First-principles data

galena (PbS) (space group Fm-3m) by r2SCAN → density ρ 7.450 g/cm^3, average distance from each atom to its closest neighbor 2.988 Å, lattice parameter a 5.975 Å, mean bond length between the S site and its 6 nearest neighbours 2.988 Å; vs experiment: density 7.5 g/cm³ (300 K), a = 5.936 Å (halite, 298 K)
demicheleite-(I) (BiSI), uniaxial strain ∥ [100]: -4.5% by HSE06@PBE → calculated lowest direct bandgap 2.482 eV; vs experiment: unstrained BiSI (Pnma): smallest direct gap 1.63 eV (room-temperature photoluminescence peak)